First-principles data

PBEsol+SOC predicts that tetragonal PrCu2Ge2 (I4/mmm) has a density of states within about 0.4 eV of the Fermi level of 1.383 states/eV per atom, a largest spin moment on one atom of 1.860 μB and a largest orbital moment on one atom, in size of 1.551 μB. When PrCu2Ge2 (I4/mmm) is measured, the ordered moment is 2.53 μB (for Pr).
r2SCAN+SOC predicts that the cubic NbRh3(111) surface (Pm-3m) (slab thickness = 11.1 Å) has a calculated band gap of 0.00 eV.
r2SCAN+rVV10 gives Sc substituting for Ti in MgLu2TiO6 (P21/c) (1 in 4) a net spin moment of the cell of 1 μB and a largest spin moment on one atom of 0.103 μB.
SOGGA gives V_Rb^× in tetragonal Rb2MgZnF6 (P4/mmm) (30-atom supercell) a net spin moment of the cell of 0.986 μB and a largest spin moment on one atom of 0.114 μB.
PBEsol gives the orthorhombic CrPdAs(001) surface (Pnma) (slab thickness = 7.5 Å) a magnetic moment of 1.03 μB per atom.
BEEF-vdW predicts that a neutral V-on-Ti antisite in TiNbV4 (F-43m) (24-atom cell) has a density of states within about 0.4 eV of the Fermi level of 1.621 states/eV per atom.
optB88-vdW predicts that V_In^× in monoclinic InGa3As2Sb2 (C2) (32-atom supercell, elemental reference states) (remark: doubtful: it includes the strain energy of another functional's geometry) has a formation energy of 1.69 eV.
PBEsol gives the tetragonal Ca4YIn5(110) surface (P4/mmm) (slab thickness = 5.4 Å) a surface energy of 0.79 J/m².
PBEsol predicts that the trigonal Au3Bi5Sb(10-10) surface (P31m) (slab thickness = 5.9 Å) has a work function of 4.08 eV.
BEEF-vdW predicts that the orthorhombic NiCu3(001) surface (Pmmn) (slab thickness = 12.9 Å) (remark: doubtful) has a density of states within about 0.2 eV of the Fermi level of 0.418 states/eV per atom.
r2SCAN+D3(BJ) gives a freestanding sheet of monoclinic PtSn2Nb2S10 (Cm) (2-layer stack) an electron affinity of 5.78 eV.
HLE17 predicts that a neutral O vacancy (site 2 of 2) in Na5NpO6 (C2/m) (36-atom cell) has a net spin moment of the cell of 2 μB and a largest spin moment on one atom of 1.530 μB.
PBEsol gives Ag substituting for Cu in SrCuIn3 (I4mm) (1 in 5) a density of states within about 0.4 eV of the Fermi level of 0.394 states/eV per atom.
r²SCAN gives monoclinic Ta2Pt2SiGe (Pm) a transverse speed of sound in a polycrystal of 2.345 km/s and an elastic Debye temperature of 311.8 K.
HSE12s predicts that Mn2CoS3O3 (Cm) has a magnetic moment of 0.59 μB per atom.
r²SCAN predicts that monoclinic Ga2Se3 has a lattice constant a of 6.723 Å, a lattice constant b of 11.81 Å and a lattice constant c of 6.693 Å. Measurements on Ga2Se3 (Cc) find a = 6.661, b = 11.652, c = 6.649 Å (X-ray powder diffraction, on the paper's own axes).